## BeCd₃S₄(100) (I4̄2m, tetragonal), 8.4 Å film
r²SCAN results
ionisation energy: 6.30 eV

## Cu₂HgIn₂S₅(010) (Cm, monoclinic), 5.9 Å film
HSE results
ionisation energy: 5.18 eV

## potassium tetrafluoropalladate(II) (C2/m, monoclinic), (110) facet, 5.0 Å film
MS1 results
ionisation energy: 4.31 eV

## Ga₂AlN₂P(100) (Imm2, orthorhombic), 8.5 Å film
HISS results
ionisation energy: 6.38 eV

## YIrO₄(001) (P2₁/c, monoclinic), 7.2 Å film
HSE results
ionisation energy: 5.55 eV

## TiSnS₄(001) (P2₁/c, monoclinic), 12.2 Å film
LDA results
ionisation energy: 5.36 eV

## BaO₃(010) (Aea2, orthorhombic), 7.1 Å film
r²SCAN results
ionisation energy: 4.59 eV

## Mo₅S₇SeTe₂, free-standing 2D crystal
HISS results
remark: doubtful
ionisation energy: 6.13 eV

## InAl3PAs3 (P3m1), (11-20) surface, 10.1 Å film
N12 results
ionisation energy: 4.96 eV

## RbKCd₂As₂(112̄0) (P3̄m1, trigonal), 9.0 Å film
HISS results
ionisation energy: 4.28 eV

## Fr₂HgF₂Cl₂(100) (I4/mmm, tetragonal), 9.9 Å film
HISS results
ionisation energy: 6.99 eV

## LiLa₂O₃H(010) (Immm, orthorhombic), 9.3 Å film
r²SCAN results
ionisation energy: 3.79 eV

## BaHfSe₃(110) (Cmcm, orthorhombic), 10.0 Å film
WC results
ionisation energy: 5.15 eV

## BiAlO₃(100) (Pnma, orthorhombic), 5.4 Å film
GGA-PBEsol results
ionisation energy: 5.29 eV

## CaF2 (Fm-3m), (311) surface, 8.2 Å film
LDA results
ionisation energy: 7.34 eV
measured: CaF2 (Fm-3m): ionisation energy 11.96 eV (printed as work function, counted from valence band top)

## GaGeSe (R3̄m, rhombohedral), free-standing 2D crystal, 2 layers
PBEsol+D3(BJ) results
ionisation energy: 4.94 eV

## Rb2NiBr5 (I4mm), (100) surface, 18.6 Å film
GGA-PBEsol results
ionisation energy: 5.90 eV

## Bi₂InS₄I(010) (C2/m, monoclinic), 5.9 Å film
HSE results
ionisation energy: 6.01 eV

## CdAs2 (P41212), (001) surface, 20.6 Å film
r²SCAN results
ionisation energy: 4.73 eV

## SrCa5S6 (C2/m), (010) surface, 12.1 Å film
rev-vdW-DF2 results
ionisation energy: 4.71 eV

## SrCuO₆I(112̄0) (P312, trigonal), 10.3 Å film
r2SCAN+D4 results
ionisation energy: 6.49 eV

## cubic magnesium germanide(110), 9.0 Å film
HSE results
ionisation energy: 4.02 eV

## LaZnPO(100) (P4/nmm, tetragonal), 8.0 Å film
r2SCAN+rVV10 results
ionisation energy: 4.05 eV

## CaH₂F₄(010) (Fddd, orthorhombic), 7.5 Å film
r²SCAN results
ionisation energy: 8.98 eV

## ZrTi₂SnSe₈, free-standing 2D crystal
mTASK results
ionisation energy: 5.89 eV

## rubidium calcium chloride(101) (P4/mbm, tetragonal), 8.7 Å film
LAK results
ionisation energy: 7.52 eV

## CaSnO3 (R-3), (11-20) surface, 5.5 Å film
r²SCAN results
ionisation energy: 6.27 eV
measured: CaSnO3 (Pnma): ionisation energy 8.305 eV (film, 12 nm, in situ UPS)

## MgVI₄, free-standing 2D crystal
HSEsol results
ionisation energy: 6.38 eV

## Zr₂N₂O(100) (I4/mmm, tetragonal), 6.0 Å film
HISS results
ionisation energy: 5.60 eV

## In₂SiS₂Se (P1̄, triclinic), free-standing 2D crystal, 1 layer
LDA results
ionisation energy: 5.16 eV

## A-type yttria(101̄1), 22.1 Å film
HSE results
ionisation energy: 2.47 eV

## Cs₃Ag₂Cl₃Br₂(100) (I4/mmm, tetragonal), 7.7 Å film
LDA results
ionisation energy: 5.15 eV